| crystal | symmetry | system | functional | remark | result | expt. |
|---|---|---|---|---|---|---|
| intermetallic WMo | #65 | +3% shear strain between [100] and [001] | PET-MAD-S 1.6 (machine-learned potential) | - | E_strain 4.737 meV atom⁻¹; σ_shear 3.183 GPa | - |
| rhombohedral barium titanate | - | -0.5% uniaxial strain along [0001] | vdW-DF-cx | - | E_strain 0.237 meV atom⁻¹; applied uniaxial stress (σ > 0 for tension) -1.268 GPa | - |
| intermetallic La₅Sn₃ | #193 | on the lattice of La5Pb3 | r²SCAN | - | density of electronic states g(E) within roughly 0.4 eV on either side of the Fermi level 0.900 states/eV per atom | - |
| lutetium ytterbium aluminum oxide (LuYbAl₂O₆) | #164 | - | MACE-MPA-0 (machine-learned potential) | - | cell volume per atom 11.6 Å3/atom | - |
| BiFeMoP | #156 | - | GGA-PBEsol | - | crystallographic density Dx 10.05 g/cm^3; mean NN distance 2.418 Å; lattice parameter a 3.305 Å; c 6.846 Å; mean Bi-site bond distance (CN = 6) 2.816 Å | - |
| WMoO6 | P21 | +0.75% uniaxial strain along [100] | GGA-PBEsol | doubtful: the cells may differ in a second way, such as a distortion that only some of them made, so their differences needn't come from the stated change | electron band mass 0.45 m₀ | - |
| fluoroperovskite cesium calcium fluoride | - | - | GGA-PBEsol | - | cell volume per atom 18.1 Å3/atom | - |
| C₂Mo₃N₄Ti₃ | #156 | - | PET-MAD-S 1.6 (machine-learned potential) | - | cell volume per atom 10.1 Å3/atom | - |
| intermetallic MnCoPt₄Al₂ | #166 | at 10 GPa | LDA | - | calculated band gap Eg 0.00 eV | - |
| AgCrS2 | R3m | -0.75% uniaxial strain along [1-100] | GGA-PBEsol | doubtful | electron band mass 0.59 m₀ | - |
| B₂CrMg₃O₈ | #7 | - | PBE+U | - | magnetization M 0.14 Bohr magnetons per atom | - |
| Ru4CuAl5 | P-6m2 | - | MACE-MPA-0 (machine-learned potential) | without LO-TO splitting | highest-frequency Γ mode without LO–TO splitting 299 1/cm | - |
| manganese iron germanide (MnFe₃Ge₈) | #21 | +2% uniaxial strain along [010], other dimensions held | LDA | - | calculated band gap Eg 0.00 eV | - |
| tantalum vanadium niobium oxide (Ta₂VNbO₁₀) | #38 | at 10 GPa | GGA-PBE | doubtful | electron band mass 1.65 m₀ | - |
| MoS₂ (molybdenum disulfide) | - | freestanding sheet | GGA-PBEsol | - | minimum optical phonon frequency ω_min at the Γ point (imaginary modes negative) 285.7 1/cm | - |
| cadmium magnesium selenide (Cd₂MgSe₃) | #119 | - | GGA-PBEsol | - | ΔHf -0.78 eV/atom | - |
| MoSe₂Te₂W | #187 | - | GGA-PBE | - | calculated band gap Eg 0.79 eV | - |
| LaScO3 | P3m1 | - | GGA-PBEsol | doubtful: the cell is unstable against strain in DFT | elastic stiffness c11 201.9 GPa; elastic stiffness c12 157.3 GPa; elastic stiffness c13 83.59 GPa; elastic stiffness c33 142.3 GPa; elastic stiffness c44 66.86 GPa | - |
| GeSiTi | #43 | - | GGA-PBE | - | lattice parameter a 4.939 Å; unit-cell parameter b 8.693 Å; c 8.455 Å; crystallographic density Dx 5.437 g/cm^3; mean NN distance 2.593 Å | - |
| MoS₇TeW₃ | - | freestanding sheet, -1.2% biaxial strain in its plane | PW91 | doubtful | ionization energy 5.30 eV | - |
| zinc-blende HfC | F-43m | +2.4% uniaxial strain along [111] | SevenNet-l3i5+D3(BJ) (machine-learned potential) | - | E_strain 4.231 meV atom⁻¹; applied uniaxial stress (σ > 0 for tension) 3.692 GPa | - |
| AlAsInP | #160 | +3% biaxial strain in the (0001) plane | PET-OMat-S (machine-learned potential) | - | E_strain 17.32 meV atom⁻¹; avg. in-plane stress (+ = tension) 3.550 GPa | - |
| HfPt₂SSe₅ | - | freestanding sheet, -2% uniaxial strain along a shortest lattice vector | HSE06@PBE | doubtful | ionization energy 5.86 eV | - |
| strontium tin hafnium oxide (SrSnHf₂O₆) | #123 | - | GGA-PBEsol | - | cell volume per atom 13.7 Å3/atom | - |
| hafnium zirconium molybdenum nitride (Hf₂ZrMoN₄) | #156 | - | revPBE | - | density of electronic states g(E) within roughly 0.2 eV on either side of the Fermi level 0.387 states/eV per atom | - |
| titanium platinum nickel silicide (Ti₂PtNiSi₂) | #31 | +1.5% biaxial strain in the (010) plane | GGA-PBEsol | - | calculated band gap Eg 0.00 eV | - |
| aluminum indium nitride (AlIn₃N₄) | #221 | - | PET-OMAD-S (machine-learned potential) | - | cell volume per atom 11.7 Å3/atom | - |
| potassium tin sulfide (K₄SnS₄) | #215 | +1.5% biaxial strain in the (001) plane, other dimensions held | RPBE | doubtful | hole conductivity effective mass (directional harmonic mean) 6.277 m₀ | - |
| zinc-blende NbN | F-43m | - | r²SCAN+SOC | doubtful: it includes the strain energy of another functional's geometry | energy relative to the WC-type phase 468.6 meV atom⁻¹ | - |
| calcium copper oxide (CaCu₂O₄) | #88 | - | GLLB-SC | - | calculated minimum direct band gap 1.517 eV | - |
| HfO2 | P42/nmc | -3% biaxial strain in the (001) plane, other dimensions held | GW (G0W0 from PBE) | - | calculated minimum direct band gap 6.418 eV | unstrained HfO2 (monoclinic, P21/c): smallest direct gap = 5.61 eV (powder, 300 K, diffuse reflectance) |
| Ga₂GeTe₄ | #166 | - | PET-MAD-S 1.6 (machine-learned potential) | - | cell volume per atom 27.0 Å3/atom | - |